1. V2Cu3Zn (P4/mmm): PET-OMAD-S (machine-learned potential) wavenumber of the lowest-lying optical phonon at the Brillouin zone centre (negative if imaginary) 98.31 cm^-1
2. Hf4W (I4/m): PBEsol wavenumber of the lowest-lying optical phonon at the Brillouin zone centre (negative if imaginary) 59.33 cm^-1
3. CsZn4P2As (P4/mmm): HSE06 wavenumber of the lowest-lying optical phonon at the Brillouin zone centre (negative if imaginary) 42.58 cm^-1
4. hexagonal AuCd$_4$Zr (P6/mmm, no. 191), using the ZrAuZn$_4$ cell parameters: r2SCAN wavenumber of the lowest-lying optical phonon at the Brillouin zone centre (negative if imaginary) -70.45 cm^-1
5. cubic AlCoIrTi (F$\bar{4}$3m, no. 216): r2SCAN wavenumber of the lowest-lying optical phonon at the Brillouin zone centre (negative if imaginary) 193.1 cm^-1
6. tetragonal Cd$_4$HgSeTe$_4$ (I$\bar{4}$, no. 82), -2.4% [110] uniaxial strain: r2SCAN wavenumber of the lowest-lying optical phonon at the Brillouin zone centre (negative if imaginary) 31.34 cm^-1
7. trigonal C$_4$NbSi$_2$Ta (P3m1, no. 156), -0.8% [11$\bar{2}$0] uniaxial strain: PET-OMAD-S (machine-learned potential) wavenumber of the lowest-lying optical phonon at the Brillouin zone centre (negative if imaginary) 68.98 cm^-1
8. ZrPtGe (P63mc): PBEsol wavenumber of the lowest-lying optical phonon at the Brillouin zone centre (negative if imaginary) 83.64 cm^-1, phonon contribution to the basal-plane electrical resistivity at room temperature 50.51 micro-ohm cm, c-axis ρ$_e$-ph at room temperature 105.3 micro-ohm cm, electron-phonon interaction constant lambda 0.348, electronic mean free path at room temperature 14.55 nm [experimental value: ZrPtGe (Pnma): resistivity 431 μΩ cm (polycrystal, 300 K, four-probe)]
9. rhombohedral Be$_2$Se$_4$TeZn$_3$ (R3m, no. 160): r2SCAN wavenumber of the lowest-lying optical phonon at the Brillouin zone centre (negative if imaginary) 41.05 cm^-1, mean phonon thermal conductivity κ$_{ph}$ at a temperature of 300 K 15.40 W/m-K, lattice thermal conductivity perpendicular to the c axis at room temperature 17.37 W/m-K, average lattice thermal conductivity of the isotopically pure crystal at room temperature 16.45 W/m-K
10. tetragonal InN$_3$Sc$_2$ (I$\bar{4}$m2, no. 119), using the InGa$_2$N$_3$ cell parameters: PBEsol wavenumber of the lowest-lying optical phonon at the Brillouin zone centre (negative if imaginary) 90.98 cm^-1
11. Y2Fe4Si3Ge (Amm2), +2.4% biaxial strain in the (001) plane, other dimensions held: PET-OMat-S (machine-learned potential) wavenumber of the lowest-lying optical phonon at the Brillouin zone centre (negative if imaginary) 103.5 cm^-1
12. PbSnSe2 (P4/mmm): SevenNet-l3i5 (machine-learned potential) wavenumber of the lowest-lying optical phonon at the Brillouin zone centre (negative if imaginary) -57.75 cm^-1
13. tetragonal BaCa$_2$SrZn (P4/mmm, no. 123): PET-OMat-S (machine-learned potential) wavenumber of the lowest-lying optical phonon at the Brillouin zone centre (negative if imaginary) 23.41 cm^-1
14. hexagonal Ga$_2$Ir (P$\bar{6}$2m, no. 189): PBEsol wavenumber of the lowest-lying optical phonon at the Brillouin zone centre (negative if imaginary) 94.40 cm^-1, phonon contribution to the basal-plane electrical resistivity at room temperature 17.87 micro-ohm cm, c-axis ρ$_e$-ph at room temperature 39.32 micro-ohm cm, electron-phonon interaction constant lambda 0.378, electronic mean free path at room temperature 8.999 nm
15. MgCd4O5 (I-4), -2.25% uniaxial strain along [001]: MACE-MPA-0 (machine-learned potential) wavenumber of the lowest-lying optical phonon at the Brillouin zone centre (negative if imaginary) 80.41 cm^-1
16. tetragonal IrSi$_2$ (I4/mcm, no. 140): r2SCAN wavenumber of the lowest-lying optical phonon at the Brillouin zone centre (negative if imaginary) 90.64 cm^-1
17. orthorhombic GeHfO$_8$Ti$_2$ (Cmm2, no. 35): r2SCAN wavenumber of the lowest-lying optical phonon at the Brillouin zone centre (negative if imaginary) -103.9 cm^-1, average high-frequency dielectric constant 5.581, isotropically averaged refractive index n(λ → ∞) 2.362
18. trigonal Cd$_2$Mg$_2$STe$_3$ (P3m1, no. 156): PBEsol wavenumber of the lowest-lying optical phonon at the Brillouin zone centre (negative if imaginary) 23.58 cm^-1
19. tetragonal Se$_8$Si$_2$TaY (I$\bar{4}$m2, no. 119): MACE-MPA-0 (machine-learned potential) wavenumber of the lowest-lying optical phonon at the Brillouin zone centre (negative if imaginary) -39.68 cm^-1
20. monoclinic Al$_3$InS$_4$Se$_2$ (Cm, no. 8): PBEsol wavenumber of the lowest-lying optical phonon at the Brillouin zone centre (negative if imaginary) 50.66 cm^-1
21. monoclinic O$_4$ScTa (C2/c, no. 15), -3.6% equibiaxial strain in (001): PET-OMat-S+D3(BJ) (machine-learned potential) wavenumber of the lowest-lying optical phonon at the Brillouin zone centre (negative if imaginary) 116.1 cm^-1
22. tetragonal Fe$_4$Ni$_5$ (I4/mmm, no. 139): MACE-MPA-0 (machine-learned potential) wavenumber of the lowest-lying optical phonon at the Brillouin zone centre (negative if imaginary) 148.4 cm^-1
23. orthorhombic BrIOSr$_2$ (Ima2, no. 46): r2SCAN wavenumber of the lowest-lying optical phonon at the Brillouin zone centre (negative if imaginary) 38.49 cm^-1, average high-frequency dielectric constant 3.386, isotropically averaged refractive index n(λ → ∞) 1.840
24. tetragonal AlLa$_2$Ni$_2$Si (P4mm, no. 99): HSE06 wavenumber of the lowest-lying optical phonon at the Brillouin zone centre (negative if imaginary) 76.93 cm^-1